Within MACE-MPA-0 (machine-learned potential), HgCu₂SiSeTe₃ (Cm) ((100) biaxial strain, ε = +1%) is found to have a volume of 28.0 Å³/atom.
CuSc₂C₂ (C2/m) was studied in PBEsol, where its volume equals 13.3 Å³/atom.
Al₅Rh₂Ti (Cm) was studied in r2SCAN, where its volume equals 14.8 Å³/atom.
PtCs₄O₄ (C2/m) was studied in PBEsol, where its volume equals 23.5 Å³/atom.
MgGa2SiAs4 (Ama2) was studied in PBEsol, where its volume equals 23.2 Å³/atom.
Within HSE06, GaAgTe₂ (I4̄2d) (under uniaxial strain of -1% in the [110] direction) is found to have a volume of 30.7 Å³/atom. In the lab, unstrained GaAgTe2 (I-42d) shows a volume of 29.51 Å³/atom (diffraction).
Pd2In3 (P-3m1) was studied in r2SCAN, where its volume equals 20.1 Å³/atom.
Within r2SCAN, Cd3Zn5Te8 (R3m) (at 6 GPa) is found to have a volume of 27.9 Å³/atom.
YRh2P2 (P4/nmm) (+1% uniaxial strain along [001]) was studied in PBEsol, where its volume equals 15.7 Å³/atom.
Within PBEsol, Pd₃Co₅ (R3m) is found to have a volume of 12.2 Å³/atom.
ZrScNO₂ (I2₁2₁2₁) (under 8 GPa pressure) was studied in HSE06, where its volume equals 12.0 Å³/atom.
Within PBEsol, Be₃Cd₅Se₆Te₂ (R3m) is found to have a volume of 25.1 Å³/atom.
GaNi₂Ti (P4/mmm) was studied in LDA, where its volume equals 12.2 Å³/atom. In the lab, GaNi2Ti (Fm-3m) shows a volume of 12.71 Å³/atom (diffraction).
NbO (Pm3̄m) was studied in PET-OMAD-S (machine-learned potential), where its volume equals 12.3 Å³/atom. Experimentally, it has a volume of 12.44 Å³/atom (diffraction).
ordered K₀.₅Rb₀.₅UO₃ (Fm3̄m) (under uniaxial strain of +1% in the [111] direction) was studied in LDA+U, where its volume equals 15.8 Å³/atom.
TaRb₂FrTe₄ (P4̄2c) (ordering with P222 symmetry, 33% of pairs unlike) was studied in HSE06, where its volume equals 47.1 Å³/atom.
Sn₂MoNbS₈ (C2/m) was studied in PBEsol, where its volume equals 22.0 Å³/atom.
Ge₆H₁₂N₃OP (R3m) was studied in HSE06+D3, where its volume equals 14.0 Å³/atom.
Within PBEsol, ordered NbCoGe₀.₅Si₀.₅ (Pmc2₁) is found to have a volume of 13.4 Å³/atom.
Ni₂YbGe₂ (I4/mmm) (under uniaxial strain of +1.5% in the [001] direction) was studied in PBEsol, where its volume equals 15.6 Å³/atom.
TaW3 (Immm) was studied in PBEsol, where its volume equals 16.1 Å³/atom.
Within HSE06, BaCa2GaO4F (I4/mcm) (-3% biaxial strain in the (001) plane) is found to have a volume of 13.1 Å³/atom.
Al₃Ag₂Sr (P6/mmm) was studied in r2SCAN, where its volume equals 20.2 Å³/atom.
Within HSE06, WCuAl (Imma) is found to have a volume of 13.4 Å³/atom.
Within LDA, Ni₄VNb (Pmmn) is found to have a volume of 11.5 Å³/atom.
Within r2SCAN, Al₂GaSb₃ (P6₃mc) is found to have a volume of 29.3 Å³/atom.
NiPtCoMn (Pmmm) was studied in PBEsol, where its volume equals 11.9 Å³/atom.
PdPt₂La₃Mg₃ (P6̄2m) ((0001) biaxial strain, ε = +0.5%) was studied in PET-OMat-S (machine-learned potential), where its volume equals 24.0 Å³/atom.
Within r²SCAN+D4, C6H4N2O4 (P21/c) (at 4.5 GPa) is found to have a volume of 8.6 Å³/atom. In the lab, C6H4N2O4 (P21/c) at ambient pressure shows a volume of 10.37 Å³/atom (90 K, diffraction).
ordered Mg₀.₅Cd₀.₅S₀.₅Se₀.₅ (R3m) (under uniaxial strain of -0.75% in the [0001] direction) was studied in PBEsol, where its volume equals 25.2 Å³/atom.
Within PBEsol, CuAlCaS₃ (Cmcm) is found to have a volume of 17.2 Å³/atom.
Within PBEsol, V4O5 (I4/m) (remark: doubtful) is found to have a volume of 9.3 Å³/atom.